{"formula": "monoclinic Ag2CuAl (010) surface", "sg": "Cm, No. 8", "case": "4.4 Å film", "xc": "DFT-LDA", "calculated band gap [eV]": 0.0}
{"formula": "trigonal NbBiCl", "sg": "P3m1, No. 156", "case": "2D form, 3 layers", "xc": "PBE+D3(BJ)", "calculated band gap [eV]": 0.0}
{"formula": "orthorhombic BaAg2SnSe4", "sg": "I222, No. 23", "xc": "DFT (PBEsol)", "calculated band gap [eV]": 0.0, "experimental value": "band gap = 1.42 eV (orthorhombic)"}
{"formula": "palladium", "case": "(001)-oriented slab, about 10 Å thick", "xc": "DFT (PBE)", "calculated band gap [eV]": 0.0}
{"formula": "4H-stannic sulfide", "sg": "P63mc, No. 186", "case": "2D form, 3 layers", "xc": "HSE06 hybrid DFT", "calculated band gap [eV]": 2.2, "experimental value": "bulk SnS2 (4-layer polytype, P63mc): band gap = 2.22 eV (optical absorption)"}
{"formula": "rhombohedral GeTiO3", "sg": "R-3, No. 148", "case": "2D form, 1 layer", "xc": "DFT (PBE)", "calculated band gap [eV]": 1.8}
{"formula": "hexagonal LiCaP (10-10) surface", "sg": "P-62m, No. 189", "case": "12.0 Å film", "xc": "DFT-LDA", "calculated band gap [eV]": 0.9}
{"formula": "monoclinic RuNiSi4", "sg": "C2/m, No. 12", "xc": "DFT (PBE)", "calculated band gap [eV]": 0.0}